First-principles data

- CuZnV2O6 (space group P-1): r²SCAN+U calculated direct band gap 0.66 eV
- Ca3AsP (space group R3c): DFT-HSE06 calculated direct band gap 2.02 eV
- NaF3 (space group R-3m): DFT-HSE06 calculated direct band gap 4.25 eV
- α-LiAlH4: DFT-HSE06 calculated direct band gap 6.05 eV
- Li4AsH (space group Cmc2_1): DFT-HSE06 calculated direct band gap 2.34 eV, calculated energy gap including spin-orbit interaction 2.34 eV
- Ca2Mg2Cd2NiO7 (space group R-3m): DFT-HSE06 calculated direct band gap 2.64 eV
- Sn2VO4F (space group P21/c): r²SCAN+rVV10 calculated direct band gap 2.45 eV
- Ag2HfSiO5 (space group P2_12_12_1): DFT-r2SCAN calculated direct band gap 1.60 eV
- La2HfO5 (space group Cmc21): DFT-HSE06 calculated direct band gap 4.92 eV, calculated energy gap including spin-orbit interaction 4.85 eV
- La2I2Br (space group C2/m): DFT-HSE06 calculated direct band gap 0.84 eV, calculated energy gap including spin-orbit interaction 0.63 eV
- CoIr2S5 (space group P2_1/m): HSE06+D3 calculated direct band gap 2.11 eV, volumetric mass density 7.29 g cm⁻³
- CdFe2Te4 (space group I-4): DFT-HSE06 calculated direct band gap 1.51 eV, calculated energy gap including spin-orbit interaction 1.24 eV
- Zr2O3(CO3) (space group P2_1/c): r²SCAN+rVV10 calculated direct band gap 3.13 eV
- Ta2VN5 (space group P-1): DFT-r2SCAN calculated direct band gap 1.64 eV
- Be4SiO3N2 (space group I-4m2): DFT-HSE06 calculated direct band gap 6.04 eV
- Cs14(Te3)(PO4)4 (space group P1): DFT-HSE06 calculated direct band gap 1.95 eV, calculated energy gap including spin-orbit interaction 1.59 eV
- Li2MgHfO4 (space group I-4m2): DFT-HSE06 calculated direct band gap 5.45 eV, calculated energy gap including spin-orbit interaction 5.25 eV
- SrZnS2 (space group Pnma): DFT-r2SCAN calculated direct band gap 2.86 eV
- ZnSbCl7 (space group P2_1/c): r²SCAN+rVV10 calculated direct band gap 2.31 eV
- KrF2 (space group P2_12_12_1): DFT-HSE06 calculated direct band gap 5.26 eV
- ordered Hg0.5Zn0.5I (space group I-4m2): DFT-HSE06 calculated direct band gap 3.23 eV, calculated energy gap including spin-orbit interaction 3.04 eV
- V(AsO3)(O2) (space group Cc): DFT-r2SCAN calculated direct band gap 1.75 eV
- CdI2-type SiS2: DFT-HSE06 calculated direct band gap 2.83 eV
- Nd4Ru2O9 (space group P-4): DFT-HSE06 (remark: 4f levels left out) calculated direct band gap 1.39 eV
- CsLiGe2 (space group Fd-3m): DFT-HSE06 calculated direct band gap 0.97 eV, calculated energy gap including spin-orbit interaction 0.97 eV
- NaUTaO6 (space group Pnma): r²SCANh calculated direct band gap 3.05 eV, calculated energy gap including spin-orbit interaction 2.82 eV, volumetric mass density 5.82 g cm⁻³, energy relative to competing phases 99 meV atom⁻¹
- Mn2Sc2SiF6 (space group Fd-3m): r²SCAN+U calculated direct band gap 0.20 eV
- NaSrAs (space group P4/nmm): DFT-HSE06 calculated direct band gap 1.47 eV
- ilmenite-type MgGeO3 (space group R-3): DFT-r2SCAN calculated direct band gap 5.00 eV; vs experiment: MgGeO3 (Pbca): optical gap = 5.68 eV (polycrystal, 295 K, diffuse reflectance)
- Ag2Cu3O6 (space group P-1): DFT-HSE06 calculated direct band gap 1.34 eV, volumetric mass density 6.06 g cm⁻³, energy relative to competing phases 187 meV atom⁻¹
- NiTcO3 (space group R3c): r²SCAN+U calculated direct band gap 1.66 eV
- NbAsO3 (space group C2/c): r²SCAN+rVV10 calculated direct band gap 1.66 eV